DFT (PBEsol) run on hexagonal RbCaCO3F in #187 finished: computed lowest direct band-gap energy E_dir = 4.395 eV
HSE06 hybrid DFT run on tetragonal In5PAs4 in #82, P = 3 GPa finished: computed lowest direct band-gap energy E_dir = 0.838 eV
DD-PBE0 run on monoclinic C6Cl4O2 in #14, P = 3 GPa finished: computed lowest direct band-gap energy E_dir = 3.140 eV
DFT (PBEsol) run on cubic Ag2Se in #224 finished: computed lowest direct band-gap energy E_dir = 1.422 eV [experimental value: Ag2Se (P212121): band gap = 0.2 eV (polycrystal)]